DFT results

| formula | symmetry | case | functional | remark | result | experiment |
|---|---|---|---|---|---|---|
| BaSr3Cd2Sb4 | Cm | - | HSE06 | - | mean Ba–neighbor distance (5 nearest neighbors) 3.462 Å; mean Sr–neighbor distance (5 nearest neighbors) 3.387 Å | - |
| Cs3PS3 | R3m | uniaxial strain ε = -1.5% along [1-100] | r²SCAN | without LO-TO splitting | highest phonon wavenumber at q = 0 (without LO–TO splitting) 447 cm⁻¹ | - |
| LaAgAu3 | Imm2 | - | PBEsol | doubtful: the cell and its end members may not have kept one structure | ΔE_mix vs. I4/mmm LaAu4 and I4/mmm LaAg4 -23.05 meV/atom | - |
| RbCuS | P6_3/mmc | - | PBEsol | - | bulk modulus B 47 GPa | - |
| AlGa3S4F4 | P3m1 | - | PET-MAD-S 1.6+D3(BJ) (machine-learned potential) | - | average volume per atom 19.0 Å³ per atom | - |
| Sb3GaS4Te2 | Cm | - | rVV10 | - | frequency of the highest optical mode at Γ in the computed cell 274.6 cm⁻¹ | - |
| AgZnSbO4 | I-4 | - | MACE-MPA-0 (machine-learned potential) | - | modulus of rigidity (Hill average) 15.72 GPa; Young's modulus E in the Hill approximation 42.11 GPa; single-crystal elastic constant C11 66.17 GPa; single-crystal elastic constant C12 40.83 GPa; single-crystal elastic constant C13 34.04 GPa; single-crystal elastic constant C33 50.12 GPa | - |
| TaNbRh2Pt2Zn2 | C222 | - | OFR2 | - | average volume per atom 14.7 Å³ per atom | - |
| Sc2Pd3In2 | R-3m | - | MACE-MPA-0 (machine-learned potential) | - | single-crystal elastic constant C44 22.86 GPa; Poisson's ratio (Voigt–Reuss–Hill average) 0.343; polycrystalline longitudinal elastic wave velocity vl 4.020 km/s; transverse sound velocity vt of the polycrystalline aggregate 1.967 km/s; elastic-constant Debye temperature TD 244.7 K | - |
| MgYPt2 | Fm-3m | - | PBEsol | - | ΔHf -0.96 eV per atom | - |
| KRb3Cl4F4 | Amm2 | - | PBEsol | - | average volume per atom 23.7 Å³ per atom | - |
| Bi2S2Se | R-3m | - | rev-vdW-DF2 | - | single-crystal elastic constant C13 24.85 GPa; single-crystal elastic constant C33 45.14 GPa; single-crystal elastic constant C44 27.89 GPa; Poisson's ratio (Voigt–Reuss–Hill average) 0.247 | - |
| NiRu3 | C2/m | - | PBEsol+SOC | - | D(E) averaged from about 0.2 eV below to about 0.2 eV above EF 1.187 states/eV per atom | - |
| Mg2ZrIn | P4/mmm | - | PET-OMat-S (machine-learned potential) | - | average volume per atom 21.6 Å³ per atom | - |
| YTaAs | I4/mmm | +0.75% biaxial strain in the (001) plane | HSE06 | - | min. optical phonon freq. at Γ (imag. as negative) 120.6 cm⁻¹ | - |
| AuMnO2 | C2/m | on the lattice of AgMnO2 | r²SCAN | - | maximum spin magnetic moment on a single atom 3.496 μB | - |
| ZrVAl2 | P4/mmm | - | PBEsol | doubtful | average band velocity magnitude at EF 3.577 10⁵ m/s | - |
| Hf2Rh | P-3m1 | - | r²SCAN | - | min. optical phonon freq. at Γ (imag. as negative) 85.40 cm⁻¹ | - |
| Ag5Al | P-62m | - | r2SCAN+SOC | - | average volume per atom 16.8 Å³ per atom | - |
| MnFe2Pb3 | Cmmm | - | HSE03 | - | average volume per atom 22.4 Å³ per atom | - |
| K2ZnSnBi2 | P3m1 | - | r²SCAN | doubtful: the cell is unstable against strain in DFT | single-crystal elastic constant C11 47.67 GPa; single-crystal elastic constant C12 18.68 GPa; single-crystal elastic constant C13 7.94 GPa; single-crystal elastic constant C33 30.41 GPa; single-crystal elastic constant C44 -19.83 GPa | - |
| Au8SF6 | R-3 | - | r²SCAN | - | average volume per atom 16.2 Å³ per atom | - |
| LiYTe2 | P4/mmm | - | PBEsol | - | elastic-constant Debye temperature TD 241.4 K | - |
| NbPd3 | P63/mmc | - | r²SCAN | - | average volume per atom 15.3 Å³ per atom | NbPd3 (I4/mmm): volume = 15.01 Å³/atom (diffraction) |